Calculated properties

## tetragonal BeFeN₂ (#122)
r2SCAN results
V/N: 8.8 Å^3/atom

## hexagonal BaAl₂ (#191)
r2SCAN results
V/N: 31.7 Å^3/atom

## monoclinic calcium metaborate (#15)
r2SCAN results
V/N: 11.0 Å^3/atom
measured: CaB2O4 (Pccn): volume 10.35 Å³/atom (diffraction)

## BaGe2 (P42/mmc)
r2SCAN results
V/N: 28.4 Å^3/atom
measured: BaGe2 (I41/amd): volume 27.93 Å³/atom (diffraction)

## orthorhombic Ba₂Mn₃AsP₃ (#44)
r2SCAN results
V/N: 22.6 Å^3/atom

## tetragonal ThNi₂Sn₂ (#129)
r2SCAN results
V/N: 19.7 Å^3/atom

## orthorhombic EuIr₄Ge₂ (#65)
r2SCAN results
V/N: 16.9 Å^3/atom

## rhombohedral VTc(SO₄)₃ (#146)
r2SCAN results
V/N: 13.2 Å^3/atom

## tetragonal Na₂W₅O₁₅ (#107), ISPIN = 1
r2SCAN results
V/N: 13.2 Å^3/atom

## cubic LaNi₄Si₁₂ (#204), ISPIN = 1
r2SCAN results
V/N: 15.4 Å^3/atom

## SrTh2I6 (C2/m)
r2SCAN+rVV10 results
V/N: 39.8 Å^3/atom

## Cs2KAs (P4/mmm)
PBE results
V/N: 85.8 Å^3/atom

## tetragonal MgZr₃Os₂ (#123)
r2SCAN results
V/N: 18.7 Å^3/atom

## LiFe2SbO6 (Fdd2)
r2SCAN+U results
V/N: 10.8 Å^3/atom

## λ-ditantalum pentoxide
r2SCAN results
V/N: 12.3 Å^3/atom
measured: Ta2O5 (Pmmm): volume 12.73 Å³/atom (diffraction)

## rhombohedral Li₂BeOF₂ (#160)
PBE0 results
V/N: 7.6 Å^3/atom